{"formula": "chalcopyrite GaCuSe2", "sg": "No. 122", "case": "ruthenium substituting for copper (Ru_Cu), site fraction 1/10", "xc": "r2SCAN meta-GGA", "lattice constant a [Å]": 5.623, "lattice constant c [Å]": 11.13, "mean distance from the doped site to its 4 nearest neighbours [Å]": 2.489, "change in volume per atom [%]": 0.808}
{"formula": "monoclinic In7As3Sb4", "sg": "No. 12", "case": "silicon substituting for indium (Si_In) (next to 1 As and 5 Sb), site fraction 1/21", "xc": "r2SCAN meta-GGA", "lattice constant a [Å]": 13.69, "lattice constant b [Å]": 4.132, "lattice constant c [Å]": 12.77, "mean distance from the doped site to its 6 nearest neighbours [Å]": 2.784, "change in volume per atom [%]": -0.845}
{"formula": "trigonal Al6Cu3Ag", "sg": "No. 156", "case": "zinc substituting for copper (Zn_Cu) (site 1 of 3), site fraction 1/12", "xc": "r2SCAN meta-GGA", "lattice constant a [Å]": 4.173, "lattice constant c [Å]": 10.24, "mean distance from the doped site to its 11 nearest neighbours [Å]": 2.692, "change in volume per atom [%]": 0.864}
{"formula": "tetragonal ZnPd6Mo", "sg": "No. 123", "xc": "r2SCAN meta-GGA", "lattice constant a [Å]": 3.885, "lattice constant c [Å]": 7.784}
{"formula": "YRu2", "sg": "P63/mmc", "xc": "r2SCAN meta-GGA", "lattice constant a [Å]": 5.225, "lattice constant c [Å]": 8.942, "density [g/cm³]": 9.143, "mean distance to the nearest neighbour [Å]": 2.757, "shortest distance between two atoms [Å]": 2.557, "measured": "a = 5.256, c = 8.792 Å (C14)"}
{"formula": "monoclinic Ca6Ge2O", "sg": "No. 14", "case": "sulfur substituting for oxygen (S_O), site fraction 1/4", "xc": "r2SCAN meta-GGA", "lattice constant a [Å]": 6.815, "lattice constant b [Å]": 7.204, "lattice constant c [Å]": 11.86, "mean distance from the doped site to its 6 nearest neighbours [Å]": 2.694, "change in volume per atom [%]": 5.781}
{"formula": "cubic Al6Sr4O12S", "sg": "No. 217", "xc": "r2SCAN meta-GGA", "lattice constant a [Å]": 9.273, "measured": "a = 9.257 Å (powder X-ray diffraction)"}
{"formula": "monoclinic MoTa7", "sg": "No. 10", "xc": "r2SCAN meta-GGA", "lattice constant a [Å]": 2.870, "lattice constant b [Å]": 9.242, "lattice constant c [Å]": 5.427}
{"formula": "orthorhombic Al5Au5Sr2", "sg": "No. 47", "case": "palladium substituting for gold (Pd_Au) (next to 6 Al), site fraction 1/10", "xc": "r2SCAN meta-GGA", "lattice constant a [Å]": 4.333, "lattice constant b [Å]": 5.543, "lattice constant c [Å]": 9.939, "mean distance from the doped site to its 6 nearest neighbours [Å]": 2.673, "change in volume per atom [%]": -0.744}
{"formula": "tetragonal Al2Rh3Mo", "sg": "No. 123", "case": "iron substituting for rhodium (Fe_Rh) (13-fold site), site fraction 1/12", "xc": "r2SCAN meta-GGA", "lattice constant a [Å]": 2.871, "lattice constant c [Å]": 9.837, "mean distance from the doped site to its 13 nearest neighbours [Å]": 2.698, "change in volume per atom [%]": -0.815}
{"formula": "monoclinic K2H2FeOF5", "sg": "No. 15", "xc": "r2SCAN meta-GGA", "lattice constant a [Å]": 9.686, "lattice constant b [Å]": 7.877, "lattice constant c [Å]": 7.876}
{"formula": "trigonal SnSb4Se7", "sg": "No. 164", "case": "phosphorus substituting for selenium (P_Se) (site 4 of 4), site fraction 1/28", "xc": "r2SCAN+rVV10", "lattice constant a [Å]": 4.049, "lattice constant c [Å]": 22.57, "mean distance from the doped site to its 6 nearest neighbours [Å]": 2.851, "change in volume per atom [%]": -1.150}
{"formula": "orthorhombic AlIn3P2As2", "sg": "No. 38", "case": "tin substituting for indium (Sn_In) (site 2 of 2), site fraction 1/12", "xc": "r2SCAN meta-GGA", "lattice constant a [Å]": 4.152, "lattice constant b [Å]": 8.434, "lattice constant c [Å]": 11.79, "mean distance from the doped site to its 4 nearest neighbours [Å]": 2.612, "change in volume per atom [%]": 0.711}
{"formula": "tetragonal Zn9PdRh2", "sg": "No. 123", "xc": "r2SCAN meta-GGA", "lattice constant a [Å]": 3.771, "lattice constant c [Å]": 11.47}
{"formula": "tetragonal Ir4BaGe6", "sg": "No. 121", "xc": "r2SCAN meta-GGA", "lattice constant a [Å]": 6.752, "lattice constant c [Å]": 8.975}
{"formula": "tetragonal InPd4Mn3", "sg": "No. 139", "xc": "DFT (PBEsol)", "lattice constant a [Å]": 4.011, "lattice constant c [Å]": 14.67}
{"formula": "tetragonal ZnCdSiGeAs4", "sg": "No. 82", "case": "gallium substituting for germanium (Ga_Ge), site fraction 1/5", "xc": "r2SCAN meta-GGA", "lattice constant a [Å]": 5.769, "lattice constant c [Å]": 11.18, "mean distance from the doped site to its 4 nearest neighbours [Å]": 2.438, "change in volume per atom [%]": -0.052}
{"formula": "trigonal Sn3Ge4C", "sg": "No. 156", "xc": "r2SCAN meta-GGA", "lattice constant a [Å]": 4.049, "lattice constant c [Å]": 13.53}
{"formula": "trigonal PtSnHfS6", "sg": "No. 149", "xc": "r2SCAN+rVV10", "lattice constant a [Å]": 6.209, "lattice constant c [Å]": 5.977, "density [g/cm³]": 5.697, "mean distance to the nearest neighbour [Å]": 2.442, "mean spacing of the layers [Å]": 5.977}
{"formula": "Nb6SnS8", "sg": "P-3", "case": "O substituting for S (6-fold site), 1 in 16", "xc": "DFT (PBEsol)", "lattice constant a [Å]": 9.414, "lattice constant c [Å]": 3.318, "mean distance from the doped site to its 6 nearest neighbours [Å]": 2.429, "change in volume per atom [%]": -2.296}
{"formula": "monoclinic Al6Cu2NiPt", "sg": "No. 8", "case": "manganese substituting for platinum (Mn_Pt), site fraction 1/4", "xc": "r2SCAN meta-GGA", "lattice constant a [Å]": 12.21, "lattice constant b [Å]": 4.125, "lattice constant c [Å]": 7.142, "mean distance from the doped site to its 11 nearest neighbours [Å]": 2.543, "change in volume per atom [%]": -0.816}
{"formula": "trigonal InNb6S8", "sg": "No. 143", "xc": "r2SCAN meta-GGA", "lattice constant a [Å]": 9.711, "lattice constant c [Å]": 3.368}
{"formula": "Y2ZnGa3", "sg": "P3m1", "xc": "r2SCAN meta-GGA", "lattice constant a [Å]": 4.335, "lattice constant c [Å]": 7.421}
{"formula": "cubic SnS2", "sg": "No. 227", "case": "iodine substituting for sulfur (I_S), site fraction 1/32", "xc": "r2SCAN meta-GGA", "lattice constant a [Å]": 10.48, "mean distance from the doped site to its 3 nearest neighbours [Å]": 3.016, "change in volume per atom [%]": 1.353}
{"formula": "hexagonal MnB2", "sg": "No. 191", "case": "fluorine substituting for boron (F_B), site fraction 1/16", "xc": "DFT (PBEsol)", "lattice constant a [Å]": 3.010, "lattice constant c [Å]": 2.933, "mean distance from the doped site to its 3 nearest neighbours [Å]": 2.044, "change in volume per atom [%]": 3.335}
{"formula": "HfTi3C2N2", "sg": "C2/m", "xc": "r2SCAN meta-GGA", "lattice constant a [Å]": 5.353, "lattice constant b [Å]": 3.090, "lattice constant c [Å]": 10.22, "density [g/cm³]": 7.465, "mean distance to the nearest neighbour [Å]": 2.157, "mean distance from Ti to its 6 nearest neighbours [Å]": 2.157}
{"formula": "tetragonal Ni2Nb2GeSi", "sg": "No. 99", "case": "tantalum substituting for niobium (Ta_Nb) (next to 4 Ge, 4 Nb, 4 Ni and 1 Si), site fraction 1/8", "xc": "r2SCAN meta-GGA", "lattice constant a [Å]": 3.584, "lattice constant c [Å]": 6.468, "mean distance from the doped site to its 13 nearest neighbours [Å]": 2.906, "change in volume per atom [%]": -0.144}
{"formula": "Pb2SeTe", "sg": "P2/m", "case": "S substituting for Se (site 2 of 2), 1 in 6", "xc": "r2SCAN meta-GGA", "lattice constant a [Å]": 7.760, "lattice constant b [Å]": 4.480, "lattice constant c [Å]": 11.09, "mean distance from the doped site to its 6 nearest neighbours [Å]": 3.090, "change in volume per atom [%]": 0.131}
{"formula": "cubic Y4O", "sg": "No. 221", "xc": "r2SCAN meta-GGA", "lattice constant a [Å]": 4.964}
{"formula": "monoclinic Zn3Cd3Se5Te", "sg": "No. 8", "case": "indium substituting for cadmium (In_Cd) (site 2 of 3), site fraction 1/9", "xc": "r2SCAN meta-GGA", "lattice constant a [Å]": 14.15, "lattice constant b [Å]": 4.234, "lattice constant c [Å]": 11.97, "mean distance from the doped site to its 4 nearest neighbours [Å]": 2.730, "change in volume per atom [%]": 1.120}
{"formula": "tetragonal BiAlLa6", "sg": "No. 123", "case": "gallium substituting for aluminum (Ga_Al), site fraction 1/4", "xc": "r2SCAN meta-GGA", "lattice constant a [Å]": 5.025, "lattice constant c [Å]": 10.06, "mean distance from the doped site to its 12 nearest neighbours [Å]": 3.501, "change in volume per atom [%]": -0.395}
{"formula": "hexagonal BaBrI", "sg": "No. 189", "xc": "DFT (PBEsol)", "lattice constant a [Å]": 8.574, "lattice constant c [Å]": 5.023, "density [g/cm³]": 5.361, "mean distance to the nearest neighbour [Å]": 3.357, "mean distance from Ba to its 9 nearest neighbours [Å]": 3.457, "measured": "BaBrI (Pnma): density 5.2 g/cm³ (single crystal, Eu-doped)"}